{"compound": "SnCuSb2", "space_group": "No. 160", "method": "DFT (LDA)", "density of states within about 0.2 eV of the Fermi level [states/eV per atom]": 0.359, "mean Fermi velocity [10⁵ m/s]": 6.577}
{"compound": "WTaS4", "space_group": "No. 187", "method": "rSCAN", "density of states within about 0.2 eV of the Fermi level [states/eV per atom]": 0.376}
{"compound": "SnGeTe4", "space_group": "No. 65", "method": "DFT-PBE", "density of states within about 0.2 eV of the Fermi level [states/eV per atom]": 0.888}
{"compound": "Au2PdIn", "space_group": "Pmmm", "method": "DFT-PBEsol", "density of states within about 0.2 eV of the Fermi level [states/eV per atom]": 0.465, "mean Fermi velocity [10⁵ m/s]": 6.410}
{"compound": "CsCl-type LiMg", "method": "DFT-PBE", "density of states within about 0.2 eV of the Fermi level [states/eV per atom]": 0.417, "mean Fermi velocity [10⁵ m/s]": 9.182, "shear modulus (Hill average) [GPa]": 16.87, "Young's modulus (Hill average) [GPa]": 41.59, "elastic constant C11 [GPa]": 36.00, "elastic constant C12 [GPa]": 20.92}
{"compound": "W3NbSi4", "space_group": "No. 25", "system": "fixed ZrW3Si4 cell", "method": "BLYP", "density of states within about 0.2 eV of the Fermi level [states/eV per atom]": 0.516}
{"compound": "In2PSb", "space_group": "No. 166", "system": "(0001) in-plane biaxial strain of +3%, no out-of-plane cell relaxation", "method": "DFT-PBEsol", "density of states within about 0.2 eV of the Fermi level [states/eV per atom]": 0.512, "mean Fermi velocity [10⁵ m/s]": 7.602, "energy relative to the unstrained cell [meV/atom]": 16.52, "mean in-plane stress, positive in tension [GPa]": 3.888}
{"compound": "LuWAs3", "space_group": "R-3c", "system": "at 2 GPa", "method": "WC", "density of states within about 0.2 eV of the Fermi level [states/eV per atom]": 0.634}
{"compound": "SnCdCu2", "space_group": "No. 187", "system": "(11-20) plane strained biaxially by +1.2%", "method": "DFT-PBEsol", "density of states within about 0.2 eV of the Fermi level [states/eV per atom]": 0.433, "mean Fermi velocity [10⁵ m/s]": 9.885, "mean in-plane stress, positive in tension [GPa]": 0.535}
{"compound": "tetragonal perovskite SRO", "space_group": "No. 140", "system": "+1.2% axial strain in the [110] direction", "method": "DFT (LDA)", "density of states within about 0.2 eV of the Fermi level [states/eV per atom]": 0.843, "spin polarisation near the Fermi level [%]": -14.46, "largest spin moment on one atom [μB]": 0.416, "energy relative to the unstrained cell [meV/atom]": 0.664, "uniaxial stress, positive in tension [GPa]": 1.579, "experiment": "SrRuO3 (Pnma): ordered moment 1.4 μB (for Ru, at a low temperature, by neutron diffraction, on a powder)"}
{"compound": "VZrN2", "space_group": "No. 164", "system": "(0001) plane strained biaxially by -3%", "method": "DFT (LDA)", "density of states within about 0.2 eV of the Fermi level [states/eV per atom]": 0.604, "mean Fermi velocity [10⁵ m/s]": 3.581}
{"compound": "Ga3BP3Sb", "space_group": "No. 156", "method": "DFT-PBE", "density of states within about 0.2 eV of the Fermi level [states/eV per atom]": 0.149}
{"compound": "NbMoPt6", "space_group": "P-6m2", "system": "+1% uniaxial strain along [0001]", "method": "optB88-vdW", "density of states within about 0.2 eV of the Fermi level [states/eV per atom]": 0.581, "energy relative to the unstrained cell [meV/atom]": 1.454, "uniaxial stress, positive in tension [GPa]": 3.031}
{"compound": "SnNi4Hf", "space_group": "No. 216", "method": "DFT-r2SCAN", "density of states within about 0.2 eV of the Fermi level [states/eV per atom]": 0.809}
{"compound": "WC-type niobium mononitride", "space_group": "No. 187", "system": "(10-10) plane strained biaxially by +1.2%", "method": "DFT-PBEsol", "density of states within about 0.2 eV of the Fermi level [states/eV per atom]": 0.106, "energy relative to the unstrained cell [meV/atom]": 6.639, "mean in-plane stress, positive in tension [GPa]": 8.446}
{"compound": "CuPt-ordered Ga2AsSb", "space_group": "R3m", "system": "+3% uniaxial strain along [0001]", "method": "LAK", "remark": "doubtful", "density of states within about 0.2 eV of the Fermi level [states/eV per atom]": 0.007}
{"compound": "TiTaWSi6", "space_group": "P2", "method": "rSCAN", "density of states within about 0.2 eV of the Fermi level [states/eV per atom]": 0.318}
{"compound": "copper indium oxide (CuInO2)", "space_group": "No. 160", "method": "DFT-PBE", "density of states within about 0.2 eV of the Fermi level [states/eV per atom]": 0.381, "mean Fermi velocity [10⁵ m/s]": 1.892}
{"compound": "WMoN2", "space_group": "No. 123", "method": "WC", "density of states within about 0.2 eV of the Fermi level [states/eV per atom]": 0.766, "mean Fermi velocity [10⁵ m/s]": 5.198}
{"compound": "Pb2ScPS6", "space_group": "No. 225", "system": "8 GPa", "method": "DFT-PBEsol", "density of states within about 0.2 eV of the Fermi level [states/eV per atom]": 0.381}
{"compound": "SnTiTe4", "space_group": "No. 10", "system": "4 GPa", "method": "r²SCAN+rVV10", "density of states within about 0.2 eV of the Fermi level [states/eV per atom]": 0.442}
{"compound": "IrPt3Ge2Si2", "space_group": "Pm", "method": "DFT-PBE", "density of states within about 0.2 eV of the Fermi level [states/eV per atom]": 0.282}
{"compound": "ScNbIr6B", "space_group": "F-43m", "method": "DFT-PBE", "density of states within about 0.2 eV of the Fermi level [states/eV per atom]": 0.402}
{"compound": "B2 AuY", "space_group": "No. 221", "system": "fixed YZn cell", "method": "DFT-PBE", "density of states within about 0.2 eV of the Fermi level [states/eV per atom]": 0.593, "mean Fermi velocity [10⁵ m/s]": 6.075, "shear modulus (Hill average) [GPa]": 35.10, "Young's modulus (Hill average) [GPa]": 93.49, "elastic constant C11 [GPa]": 136.0, "elastic constant C12 [GPa]": 71.04}